Simulation summary

CoPd₃ (R3̄m) (pressurized to 15 GPa) was studied in LDA, where its net magnetization equals 0.70 μ_B/atom. When CoPd3 (alloy, Fm-3m) at ambient pressure is measured, the saturation moment per atom is 0.85 μB (magnetic induction).

LaLuAl₂O₆ (P4/mmm) was studied in PBEsol, where its conduction-band effective mass equals 0.49 mₑ.

Al2PAs (Pmn21) (+1.2% uniaxial strain along [010]) was studied in HSE06, where its calculated smallest valence-to-conduction band gap at the same k-point equals 2.370 eV and its harmonic mean of the directional hole effective masses equals 0.382 mₑ.

FeCo₂NiPd (P1) was studied in PBEsol, where its DOS within ~0.4 eV of EF equals 1.062 states/eV per atom, its spin polarisation near the Fermi level equals -56.47 %, its largest on-site spin moment equals 2.607 μB and its energy per atom referenced to the P1̄-ordered phase with 80% unlike pairs equals 7.017 meV per atom.

Within PBEsol, MnFePb₂ (P4/mmm) is found to have a V/N of 19.4 A^3/atom.

Within r2SCAN, Cu₂BiScSe₄ (Pmm2) is found to have a V/N of 26.0 A^3/atom.

Within MS-PBEl, Mg4ZnSeTe4 (Cm) is found to have a calculated smallest valence-to-conduction band gap at the same k-point of 2.578 eV.

Within r2SCAN+D3(BJ), C₁₀H₆Se₂ (P1̄) is found to have a calculated smallest valence-to-conduction band gap at the same k-point of 2.463 eV.

Within DD-PBE0, carbon dioxide (Cmce) (pressurized to 0.5 GPa) is found to have a calculated smallest valence-to-conduction band gap at the same k-point of 12.43 eV.

Fe₄PtPd (F4̄3m) (moments aligned in the same direction) was studied in r2SCAN, where its calculated band gap equals 0.00 eV.

In4AlP4As (R3m) (-1% biaxial strain in the (11-20) plane) was studied in HSE06, where its calculated smallest valence-to-conduction band gap at the same k-point equals 1.405 eV, its E_strain equals 2.266 meV per atom and its ⟨σ∥⟩ (tension positive) equals -1.444 GPa.

Within PBEsol, Ta₄VCo₅ (P4/mmm) (remark: doubtful) is found to have a DOS within ~0.2 eV of EF of 1.097 states/eV per atom, a largest on-site spin moment of 0.003 μB and a spin polarisation near the Fermi level of 5.83 %.

Zn₄SSe₃ (Pmm2) was studied in TASK, where its conduction-band effective mass equals 0.18 mₑ.

Within SevenNet-0 (machine-learned potential), Sr4SSe3 (P4/mmm) is found to have an incompressibility of 43 GPa.

Within r2SCAN, WTi₂Si₃ (Amm2) is found to have a length of lattice vector a of 3.464 Å, a lattice constant b of 3.934 Å, a unit-cell edge length c of 12.60 Å, a mass density of 7.034 g cm⁻³ and a mean nearest-neighbor separation of 2.618 Å.

SrCu3Si4O12 (Im-3) was studied in r2SCAN, where its harmonic mean of the directional hole effective masses equals 4.585 mₑ, its Voigt–Reuss–Hill shear modulus equals 179.7 GPa, its Hill Young's modulus EH equals 441.4 GPa, its elastic stiffness c11 equals 483.6 GPa, its elastic stiffness c12 equals 164.3 GPa and its elastic stiffness c44 equals 194.4 GPa.